First-principles data

HfS₂, sheet, uniaxially strained in-plane by +3%, normal to a shortest lattice vector | DFT-PBE | calculated E_g 1.44 eV
pyrochlore Lu2Zr2O7 in Fd-3m | rSCAN (remark: doubtful: it includes the strain energy of another functional's geometry) | formation energy from the elements -3.78 eV atom⁻¹
TaSi in Cmmm | DFT-r2SCAN | formation energy from the elements -0.22 eV atom⁻¹
FeCo₄ in C2/m, uniaxial [100] strain of +3% | DFT-PBEsol | mean atomic volume 10.7 Å^3/atom
MoSi2C3 in Imm2, -2.25% uniaxial strain along [100], other dimensions held | DFT-r2SCAN | average DOS within approximately ±0.2 eV of the Fermi level 0.312 states/eV per atom
Zn₃As₂ in Pn-3m | DFT-PBEsol | calculated E_g 0.00 eV; vs measured: Zn3As2 (tetragonal): band gap 0.93 eV (300 K)
GeBi2SeTe3, sheet | RPBE (remark: doubtful) | IP 4.38 eV
Sc₃InN₄ in P2₁/m | DFT-r2SCAN | ⟨d⟩ from the In site to its 6 NNs 2.320 angstrom
TiFeO₃ in R3c, (0001) in-plane biaxial strain of +0.5% | DFT-PBE | largest local spin magnetic moment μ_spin 3.442 μB | elastic strain energy 0.266 meV/atom | direction-averaged in-plane stress σ_ip (positive for tension) 1.387 GPa; vs measured: unstrained TiFeO3 (R-3): ordered moment 4 μB (for Fe, approximate, neutron diffraction)
Li2TaVO6 in R-3 | MACE-MPA-0+D3(BJ) (machine-learned potential) | elastic stiffness coefficient c44 111.0 GPa
Sr₂InMnO₅F in Pmmm | HSEsol (remark: not the ground state) | calculated E_g 0.00 eV
CdHgPCl in Pmm2, (010) biaxial strain, ε_∥ = +2.4%, ε_⊥ = 0 | DFT-PBE | calculated min. direct gap 1.160 eV
alpha-quartz GeO2 in P3121 | DFT-PBE | mean atomic volume 14.0 Å^3/atom; vs measured: volume 13.54 Å³/atom (298 K, diffraction)
AlB₃N₂P₂ in R3m, at a pressure of 3 GPa | DFT-PBE | mean atomic volume 10.0 Å^3/atom
NiAs-type CoSb | DFT-PBEsol | formation energy from the elements -0.22 eV atom⁻¹; vs measured: formation enthalpy -39.19 kJ/mol (powder, 298 K, high-temperature direct synthesis calorimetry)
ZnCdNi₄O₈ in I-4m2 | DFT-PBE | formation energy from the elements -0.91 eV atom⁻¹
Ba₂SrSn₃O₉ in P-3m1 | rigid-ion Morse (force field) | Voigt–Reuss–Hill shear modulus 91.87 GPa | Hill-averaged Young's modulus 229.9 GPa | elastic stiffness coefficient c11 278.8 GPa | elastic stiffness coefficient c12 93.21 GPa | elastic stiffness coefficient c13 91.13 GPa | elastic stiffness coefficient c33 279.2 GPa
fluorite-type Al2Pt in Fm-3m | DFT-r2SCAN | calculated E_g 0.00 eV; vs measured: band gap 0 eV (a metal, no gap)
PtNiSi₂ in Pmn2₁, uniaxial [010] strain of -1.5% | DFT-PBEsol | lattice parameter a 3.524 angstrom | b-axis lattice constant 5.260 angstrom | lattice parameter c 5.771 angstrom | mass per unit volume 9.621 g/cm3 | average nearest-neighbor distance ⟨d_NN⟩ 2.344 angstrom | shortest Ni nearest-neighbour distance 2.352 angstrom
Ti₂Pt₂GeSi in P-4m2, (001) in-plane biaxial strain of -0.75% | B3LYP | calculated E_g 2.04 eV
ZrSi3O8 in C2/m | DFT-r2SCAN | ⟨d⟩ from the Zr site to its 6 NNs 2.057 angstrom
HfZr₂GeSe₈ in Pmm2 | HSEsol | calculated E_g 0.00 eV
L21 ZrCo₂Sn | DFT-PBEsol | formation energy from the elements -0.44 eV atom⁻¹
Na2Mn3TaO8 in R-3m | DFT-PBEsol (remark: not the ground state) | formation energy from the elements -1.94 eV atom⁻¹
rock-salt ZnO in Fm-3m, +1% biaxial strain in the (001) plane | DFT-HSE06 (remark: doubtful: it includes the strain energy of another functional's geometry) | elastic strain energy 1.375 meV/atom
Co₁₀NiCu in P3m1, (0001) in-plane biaxial strain of +0.8% | EAM (force field) | elastic strain energy 1.452 meV/atom | direction-averaged in-plane stress σ_ip (positive for tension) 2.540 GPa
Ga₂AlPAs₂ in P3m1 | r²SCAN+D3(BJ)-ATM | static k value 11.6
ScNbC₂ in R-3m, (11-20) in-plane biaxial strain of -3% | PET-OMat-S (machine-learned potential) | mean atomic volume 11.4 Å^3/atom
Sr₂TiSnO₆ in Fm-3m | DFT-HSE06 | calculated E_g 4.72 eV
L12 Ag₃Au, at the lattice parameters of Ag₃In | DFT (LDA) | bulk modulus K 108 GPa
BaMgSeTe in R3m | revPBE+D3(BJ) | calculated E_g 1.95 eV
GaBSb₂ in C2/m | DFT (LDA) (remark: doubtful) | Fermi-surface average of v_F 10.33 10⁵ m/s